Computed values

[PBEsol] Pt3Co3Ru2Nb4 in R-3m, no. 166, periodic 2/2 multilayer: volume = 14.6 Å³ per atom
[PBEsol+DMFT] Nb2CaSrO6 in P4/mmm, no. 123, periodic 1/1 multilayer: largest lasting moment of a d shell in the paramagnet = 0.165 μB, largest instantaneous moment of a d shell = 1.491 μB, mass enhancement of the quasiparticles = 1.211
[r²SCAN] TiCoPtAl in Pmma: energy of formation = -0.64 eV per atom
[LAK] In2Se2TeS in Cm, 1 + 1 superlattice (remark: doubtful: it includes the strain energy of another functional's geometry): energy of formation = -0.46 eV per atom
[TASK] NiCuRh4W2 in P4/mmm, no. 123, periodic 1/1 multilayer: density of states within about 0.4 eV of the Fermi level = 0.610 states/eV per atom
[MACE-MPA-0 (machine-learned potential)] PdCoSi2 in Pmn21, no. 31, periodic 2/2 multilayer: shear modulus (Hill average) = 66.94 GPa, Young's modulus (Hill average) = 176.6 GPa, Poisson's ratio (Hill average) = 0.319, longitudinal speed of sound in a polycrystal = 6.003 km/s, transverse speed of sound in a polycrystal = 3.095 km/s, elastic Debye temperature = 437.0 K
[r²SCAN] Ni2AsSe2, two-dimensional (2D) nanosheet, bilayer, parallel stacking, Se over Se: density of states within about 0.2 eV of the Fermi level = 0.471 states/eV per atom
[PBEsol] W4Ni in I4/m: lattice constant a = 6.802 Å, lattice constant c = 3.207 Å, density = 17.77 g/cm³, mean distance to the nearest neighbour = 2.658 Å, mean distance from Ni to its 8 nearest neighbours = 2.672 Å
[PET-OMAD-S (machine-learned potential)] In2AlPBi2 in I-4m2, no. 119: elastic constant C44 = 26.24 GPa, Poisson's ratio (Hill average) = 0.308, longitudinal speed of sound in a polycrystal = 3.364 km/s, transverse speed of sound in a polycrystal = 1.773 km/s, elastic Debye temperature = 187.2 K
[r²SCAN] Ir3Si2 in P-3m1, no. 164: density of states within about 0.4 eV of the Fermi level = 0.201 states/eV per atom
[v2-sregTM] MnTi2 in I4/mmm, no. 139: density of states within about 0.4 eV of the Fermi level = 1.267 states/eV per atom
[HSE06] CoNiSi2 in P21/m, 1 + 1 superlattice: density of states within about 0.4 eV of the Fermi level = 0.182 states/eV per atom
[PET-OMAD-S (machine-learned potential)] Al2MgSe2S2 in C2, no. 5, periodic 1/1 multilayer: volume = 23.2 Å³ per atom
[HSE06+D3] PbZnSeTe, sheet, two layers, turned 180°, Se over Zn: calculated band gap = 1.49 eV
[LDA] Mg4CaBaSb4 in Cmmm, no. 65, periodic 1/1 multilayer (remark: doubtful: the gap is so narrow that the bands may be crossed or inverted): calculated band gap = 0.10 eV
[MACE-MPA-0 (machine-learned potential)] Cu3AsSe4 in P-43m, no. 215: energy of formation = -0.15 eV per atom [lab value: Cu3AsSe4 (I-42m): formation enthalpy -146.3 kJ/mol (powder, 298 K, EMF)]